Crystal & Symmetry & System & Functional & Remark & Result & experimental value \\
\hline
Pb4SeCl6 & Cm & - & r²SCAN+rVV10 & - & mass density 6.34 g/cc; decomposition energy (negative if stable) 28 meV per atom; atomisation energy per atom 3.38 eV/atom & - \\
AlMoO3 (aluminum molybdenum oxide) & P2_1/m & - & r²SCAN+U & - & shear modulus 62 GPa; E-modulus 160 GPa & - \\
gamma-Li3PS4 & - & - & HSE06 & - & theoretical Eg (direct) 3.91 eV & - \\
KSnO5As & Pna2_1 & - & r2SCAN & - & bulk modulus B0 71 GPa & - \\
Lu17Al6TaO36 (lutetium aluminum tantalum oxide) & P1 & - & r2SCAN & - & ΔHf -3.62 eV/atom & - \\
ordered MgSe0.2S0.8 & R-3m & - & DD-RSH-CAM with spin-orbit coupling & - & theoretical DD-RSH-CAM Eg(min. direct) − Eg(fundamental) 0.91 eV & - \\
Zn15BeTa8N24 (zinc beryllium tantalum nitride) & P1 & - & r²SCANh & - & total magnetic moment per atom 0.00 μB per atom & - \\
kesterite SnMgCu2Se4 & - & - & r2SCAN & - & mass density 5.07 g/cc; decomposition energy (negative if stable) 23 meV per atom; atomisation energy per atom 3.47 eV/atom & SnMgCu2Se4 (tetragonal, I-42m): density 5.188 g/cm³ (polycrystal, directly measured) \\
Sr2La8TiSi5O26 & P1 & - & r2SCAN & - & bulk modulus B0 120 GPa & - \\
Sc4RhCu3 intermetallic & Pmmm & - & r2SCAN & - & shear modulus 42 GPa; E-modulus 111 GPa & - \\
Mg2In6Sn intermetallic & Fmmm & - & r²SCAN+rVV10 & - & total magnetic moment per atom 0.00 μB per atom & - \\
NdAu2Al2 & P4/nmm & (112) surface & the study of adsorption in HSE06+D4 (starting from r²SCAN's structures) & - & energy of adsorption of COOH from the D4-corrected HSE06 hybrid functional -1.96 eV; COOH adsorption energy minus HCOO adsorption energy using HSE06 with Grimme's D4 dispersion correction 1.43 eV; energy of adsorption of HCOO from the D4-corrected HSE06 hybrid functional -3.39 eV & - \\
cubic HfO2 & Fm-3m & start: HSE06 & G0W0 from HSE06 (with r²SCAN's spin-orbit coupling added) & - & min. Eg^dir (G0W0+SOC, HSE06 start) 6.24 eV; minimum direct gap minus fundamental gap (G0W0 on HSE06, with spin-orbit coupling) 0.00 eV & - \\
La4PbSb2 & I-42d & (103) surface & r²SCAN+rVV10 & - & surface energy γ 1.00 J m⁻² & - \\
Sc3Zr4N8 (scandium zirconium nitride) & P-1 & - & r2SCAN & - & cell volume per atom 12.4 Å³/atom & - \\
ZnAg2GeS4 & I-42m & - & an optimally tuned hybrid (PBE-based) & - & tuned short-range Hartree–Fock exchange fraction 26.8 %; spread of the WF selected for tuning 2.14 Å² & - \\
V6IrGa intermetallic & Pm-3 & (211) face & r2SCAN & - & work function 4.26 eV & - \\
LuNi2Ge2 & I4/mmm & (103) surface, no spin & r2SCAN & - & work function 4.36 eV & - \\
ScIrSb (scandium iridium antimonide) & F-43m & (111) face & RPBE & - & DFT-RPBE adsorption energy E_ads of O -1.15 eV; DFT-RPBE adsorption energy E_ads of C 2.79 eV; RPBE adsorption energy difference E_ads(C) − E_ads(O) 3.948 eV & - \\
Ba2CdAs2 (barium cadmium arsenide) & Cmc2_1 & - & r²SCAN+rVV10 & - & cell volume per atom 32.2 Å³/atom & volume 32.18 Å³/atom (150 K, diffraction) \\
Fr3Sb2Cl9 & Pnma & - & r²SCAN+rVV10 & - & total magnetic moment per atom 0.00 μB per atom & - \\
MgCdZn2Te4 (magnesium cadmium zinc telluride) & I-42m & - & r²SCAN+rVV10 & - & ionisation energy of a hydrogen-like donor 21.2 meV; effective donor Bohr radius aD 35.4 Å; static dielectric constant for point-charge screening 9.6 & - \\
NaGdO2 (sodium gadolinium oxide) & I4_1/amd & - & an estimate of Ce³⁺'s light (PBEsol ΔSCF and a learned potential's force constants, scaled to measurement) & - & estimated Ce³⁺ 5d→4f emission energy 2.83 eV & - \\
Ga2SnTe (gallium tin telluride) & I-42d & - & QSGW & - & theoretical band gap Eg 0.82 eV & - \\
GdMgIn & P-62m & (10-10) surface & r2SCAN & - & surface energy γ 1.17 J m⁻² & - \\
GeSiTe3 & R-3 & - & r²SCAN+rVV10 & - & total magnetic moment per atom 0.00 μB per atom & - \\
(101)-oriented inverse spinel SnZn2O4 surface & Imma & - & the study of adsorption in HSE06+D4 (starting from r²SCAN's structures) & - & energy of adsorption of OH from the D4-corrected HSE06 hybrid functional 1.17 eV & - \\
Bi4SiSe7 & P-3m1 & Se-on-Si antisite defect & a hydrogen-like model (on r²SCAN+rVV10's band mass) & a hydrogen-like estimate & DD-RSH-CAM donor transition level below the conduction band minimum 0.00 eV; DD-RSH-CAM depth of the defect's deepest level from the nearer band edge 0.00 eV & - \\
YCrB4 (yttrium chromium boride) & Pbam & - & r2SCAN & - & mass density 5.18 g/cc; decomposition energy (negative if stable) -113 meV per atom; atomisation energy per atom 6.10 eV/atom; density of states at the Fermi level 0.04 per eV per atom & density 5.14 g/cm³ (YCrB4 type) \\
InNbO3 (indium niobium oxide) & R-3 & (0001) face & r2SCAN & - & surface energy γ 0.04 J m⁻² & - \\
HgIn6Te4 (mercury indium telluride) & P-1 & - & r²SCAN+rVV10 & - & ΔHf -0.23 eV/atom & - \\
Ni4Pt4Ga & I4/mmm & (110) surface & r2SCAN & - & surface energy γ 2.04 J m⁻² & - \\